Computed values

Formula & Space group & Case & lab value & Method & Remark & Result \\
\hline
2H-CSi & P6_3mc, no. 186 & (10-10) face, H-terminated 10.7 Å slab & - & PBE & - & EA 2.2 eV \\
GeNi4Si3Ti4 & P-43m, no. 215 & - & - & PBEsol & - & density ρ 5.710 g cm⁻³; average nearest-neighbor distance 2.387 Å; length of lattice vector a 5.535 Å; average distance from Si to its 4 nearest neighbors 2.387 Å; average distance from Ge to its 4 nearest neighbors 2.426 Å \\
hcp Ni & P63/mmc & - & Ni (Fm-3m): volume = 10.94 Å³/atom (diffraction) & PBE & - & volume 11 Å³ per atom \\
Ni3O4Zn & R-3m, no. 166 & Ga dopant on a Ni site, substitution level 1/12 & - & r2SCAN & doubtful: it includes the strain energy of another functional's geometry & substitutional energy 0.1 eV \\
PtS2 & P-3m1 & sheet, 1 layer & - & PBE & - & EA 4.3 eV \\
AsFeNa & P4/nmm, no. 129 & (100) face, 3.9 Å thick layer & AsFeNa (P4/nmm): work function = 2.45 eV (on the (001) face, by laser photoemission, on a cleaved crystal) & WC & doubtful & WF 3.2 eV \\
AsSe3Tl3 & R3m, no. 160 & neutral Se on the As site, 28-atom simulation cell & - & r2SCAN & doubtful: the moment doesn't fit the electron count, so bands are partly filled on this k-mesh & total magnetic moment per cell 0.754 Bohr magnetons; maximum atom-resolved spin moment 0.119 Bohr magnetons \\
AlAs2Ga2P & P3m1, no. 156 & (11-20) face, 4.0 Å thick layer & - & HSE06@PBE & - & theoretical minimum direct band gap 2.610 eV \\
C54-Si2Ti & - & (010) face, 8.3 Å thick layer & - & SevenNet-0 (machine-learned potential) & - & specific surface energy 1.4 J/m^2 \\
ordered W0.5Mo0.5O3 & Pmc2_1, no. 26 & nanosheet, layer count 2 & - & PBE0@PBE & - & theoretical minimum direct band gap 3.869 eV \\
Al2Au2EuK & Cm, no. 8 & (010) face, 7.3 Å thick layer & - & PBE & - & magnetic moment 1.2 μ_B/atom \\
AsHg2I & R3m, no. 160 & nanosheet, layer count 3 & - & LDA & - & D(E) averaged from about 0.2 eV below to about 0.2 eV above E_F 0.099 states/eV per atom \\
BN & P-6m2, no. 187 & nanosheet, layer count 3 & - & rev-vdW-DF2 & - & CBM effective mass 0.52 m_0 \\
defect chalcopyrite Ga2HgS4 & I-4, no. 82 & +1% biaxial strain in the (001) plane & unstrained Ga2HgS4 (tetragonal, I-4): a = 5.507, c = 10.23 Å & PBEsol & - & length of lattice vector a 5.566 Å; cell length c 10.12 Å \\
γ-Ge3N4 & Fd-3m, no. 227 & Ga dopant on a Ge site (4-fold site), substitution level 1/12 & - & LDA & doubtful: the moment doesn't fit the electron count, so bands are partly filled on this k-mesh & total magnetic moment per cell 0.886 Bohr magnetons; maximum atom-resolved spin moment 0.072 Bohr magnetons \\
4H-Ge & P63/mmc & (0001) surface, 6.6 Å film, hydrogen-capped & - & vdW-DF-C09 & - & ionisation energy 4.6 eV \\
LaCuAl3 & I4mm & (100) surface, 6.5 Å film & - & PBEsol & doubtful: it includes the strain energy of another functional's geometry & specific surface energy 1.4 J/m^2 \\
AsLaRh & I4_1md, no. 109 & - & - & vdW-DF & - & D(E) averaged from about 0.4 eV below to about 0.4 eV above E_F 0.583 states/eV per atom \\
Hg6SeTe5 & Cm, no. 8 & (010) face, 20.5 Å thick layer & - & PBE+D3 & - & ionisation energy 4.7 eV \\
CGeSi3Sn & P1, no. 1 & - & - & PBE & doubtful: it includes the strain energy of another functional's geometry & heat of formation 0.2 eV/atom \\
Ba3GaN3 & P63/m & (0001) surface, 5.7 Å film & - & PBE0@PBE & - & EA 1.4 eV \\
AlSb & - & (110) face, 6.6 Å thick layer & ionisation energy = 5.22 eV ((110) face) & MS2 & - & ionisation energy 5.1 eV \\
TaAs & I41md & (100) surface, 8.6 Å film & - & HSEsol & doubtful: the step to a band edge, which was taken from another method's bands, may not hold here & theoretical band gap 0.0 eV \\
I6Pb2Sn & P-3m1, no. 164 & neutral Cu interstitial, 36-atom simulation cell & - & r²SCAN+rVV10 & doubtful: the moment doesn't fit the electron count, so bands are partly filled on this k-mesh & total magnetic moment per cell 0.654 Bohr magnetons; maximum atom-resolved spin moment 0.132 Bohr magnetons \\
Al4O8Si & C2/m, no. 12 & (001) face, 22.1 Å thick layer & bulk Al4O8Si (mullite, Pbam): band gap = 7.7 eV (single crystal, electron energy loss) & RPBE & - & theoretical minimum direct band gap 2.744 eV \\
ZrHf3Al2N2 & P3m1 & Ga substituting for Al (next to 6 Al and 6 Hf), 12.5% Ga & - & MS2 & - & D(E) averaged from about 0.4 eV below to about 0.4 eV above E_F 0.330 states/eV per atom \\
orthorhombic Cu2GeSe3 & - & (010) face, 11.9 Å thick layer & - & LDA & - & WF 4.7 eV \\
Ge2Si3Sn & P3m1, no. 156 & (11-20) face, H-terminated 6.0 Å slab & - & LDA & - & EA 3.4 eV \\
TiMoN2 & P-6m2 & - & - & PBEsol & doubtful: it includes the strain energy of another functional's geometry & heat of formation -1.2 eV/atom \\
MoTe2 & P21/m & neutral H interstitial, 24-atom cell, Mo-rich & - & r2SCAN & doubtful: it includes the strain energy of another functional's geometry & formation energy E_f 0.7 eV \\
HfO6SnSr2 & I4/m, no. 87 & - & - & LDA & - & theoretical band gap 4.1 eV \\
AlIn2P3 & P3m1, no. 156 & neutral F interstitial, relative to the pure elements, supercell of 24 atoms & - & SevenNet-l3i5 (machine-learned potential) & - & formation energy E_f -2.8 eV \\